Simulation summary

| Formula | Method | Volume [Å³/atom] | experiment |
|---|---|---|---|
| δ-Ni2Si | r²SCAN | 10.7 | volume = 10.92 Å³/atom (diffraction) |